Computed values

barium selenite (BaSeO3) (P21/m, No. 11); HSE06+D3; theoretical electronic band gap: 5.28 eV
chromium hexafluoride (CrF6) (R-3, No. 148); DFT-HSE06; theoretical electronic band gap: 3.39 eV
Dion–Jacobson rubidium calcium niobate; DFT-r2SCAN; net magnetization: 0.00 μB per atom
palladinite (palladium oxide); DFT-HSE06; mean atomic volume: 12.4 Å³ per atom [expt.: volume = 12.23 Å³/atom (diffraction)]
ErZn2Ga2 (I4/mmm, No. 139); DFT-r2SCAN; formation energy per atom: -0.49 eV/atom
PaP3 (C2/m, No. 12); DFT-r2SCAN; net magnetization: 0.00 μB per atom
KZn(CO3)F (P-6c2, No. 188); DFT-r2SCAN; net magnetization: 0.00 μB per atom
CsRb2 (P63/mmc, No. 194); DFT-r2SCAN; electrical resistivity at 300 K: 8.2 μΩ cm
Ag3AuBr4 (P-42m, No. 111); DFT-r2SCAN; electron DOS mass: 0.24 m_e; electron effective mass in the lightest direction: 0.23 m_e; m*_e along the heaviest axis: 0.29 m_e; vertical energy gap from the conduction band edge to the next band up: 3.09 eV; m*_DOS,h: 1.99 m_e; hole effective mass in the lightest direction: 1.12 m_e
BaBe2(PO4)2 (C2/c, No. 15); DFT-r2SCAN; static dielectric constant κ: 7.2
scheelite-type rubidium perrhenate; DFT-r2SCAN; density: 4.95 g/cc; signed distance to the hull of all other phases (positive above): -184 meV per atom; E_coh per atom: 5.33 eV/atom [expt.: density = 4.99 g/cm³ (H0_4)]
MgAu5 (Cmmm); DFT-r2SCAN; density: 16.07 g/cc; signed distance to the hull of all other phases (positive above): 4 meV per atom; E_coh per atom: 3.41 eV/atom; electronic density of states at the Fermi level N(E_F): 0.28 per eV per atom
A15 Nb3Sb; DFT-r2SCAN; formation energy per atom: -0.36 eV/atom
WMo2Te6 (P-6m2, No. 187); r2SCAN+D4, averaged at 300 K; ⟨m_h*⟩: 1.04 m_e
cubic perovskite SrPdH3; PBEsol, Reuss's bound at 300 K; B_R (300 K, PBEsol): 80 GPa
NaYZnSe3 (R3m, No. 160); DFT-HSE06; theoretical electronic band gap: 2.56 eV
RbCaI3 (Pnma, No. 62); DFT-r2SCAN; mean atomic volume: 42.6 Å³ per atom
Li3Pd4Cu3 (P-6m2); DFT-r2SCAN; density: 8.00 g/cc; signed distance to the hull of all other phases (positive above): 51 meV per atom; E_coh per atom: 3.52 eV/atom; electronic density of states at the Fermi level N(E_F): 0.34 per eV per atom
AlTiN2 (R-3m); DFT-r2SCAN; net magnetization: 0.00 μB per atom
Cs2Ag3I7 (Pm, No. 6); r2SCAN+rVV10; mean atomic volume: 40.0 Å³ per atom
LiNiSn (R-3m, No. 166); DFT-PBEsol; mean atomic volume: 16.8 Å³ per atom
Cs2SnO2 (P212121, No. 19); r2SCAN+rVV10; theoretical Kane energy at the minimum direct band gap: 0.95 eV
Sn2PS (P4/mmm, No. 123); DFT-r2SCAN; mean atomic volume: 22.8 Å³ per atom
BaCaTl (I4mm, No. 107); DFT-PBEsol; formation energy per atom: -0.34 eV/atom
Cs2OsWO8 (I-42m), gap: own, wavelength: 589, thickness: 500; DFT-r2SCAN; birefringence at 589 nm: 0.184
SbSeS (P3m1, No. 156); DFT-PBEsol; formation energy per atom: -0.14 eV/atom
Hg5As2Br4 (I-4, No. 82); r2SCAN+rVV10; net magnetization: 0.00 μB per atom
Sn2(BO3)F (P321, No. 150); r2SCAN+rVV10; formation energy per atom: -2.02 eV/atom
LaAg2GaS4 (I222); DFT-HSE06; net magnetization: 0.00 μB per atom
Nb2Pt3Sn2Sb (Imm2, No. 44); DFT-r2SCAN; formation energy per atom: -0.52 eV/atom
La2Mg3Al (P63/mmc); anisotropic Eliashberg theory in PBEsol; anisotropic Eliashberg T_c: 5.7 K
TaTeS (R3m, No. 160); rev-vdW-DF2; density: 8.25 g/cc; signed distance to the hull of all other phases (positive above): 78 meV per atom; electronic density of states at the Fermi level N(E_F): 1.22 per eV per atom